How well do first-principles methods describe EuIn2P2 (P63/mmc)?

Net moment. Calculations give 1.4 μB/atom with r²SCAN+rVV10. In the lab it is 1.408 μB (saturation moment per atom, hexagonal layered Zintl phase, single crystal, magnetization) and 1.41 μB/atom (in a canted ferromagnet, from the saturation magnetisation, on a single crystal).

Volume. Calculations give 25.24 Å³/atom with r²SCAN+rVV10. Measurements give 25.40 Å³/atom (90 K, diffraction).

Density. Calculations give 5.84 g/cm³ with r²SCAN+rVV10. Experiment gives 5.799 g/cm³ (hexagonal, single crystal, 90 K, X-ray density from lattice parameters).